- cubic germanium nitride (No. 220), neutral Ge monovacancy (V_Ge), supercell size: 28 atoms: PBEsol (remark: doubtful) highest spin moment of any atom 0.253 μB
- Ga2AlP2As (P3m1), neutral Al-on-Ga antisite (next to 3 As and 1 P), 24-atom cell, from the pure elements: PBE+D3(BJ) E_f -0.3 eV
- orthorhombic ZnMgO2 (No. 26), (010) facet, t_film = 11.2 Å: HSE06@PBE theoretical smallest valence-to-conduction band gap at the same k-point 3.498 eV [expt.: ZnMgO2 (alloy, P63mc): band gap = 4.5 eV (film)]
- TaNbO5 (Pm), neutral O vacancy (site 4 of 5), 28-atom cell, from the pure elements: SevenNet-l3i5 (machine-learned potential) E_f 5.4 eV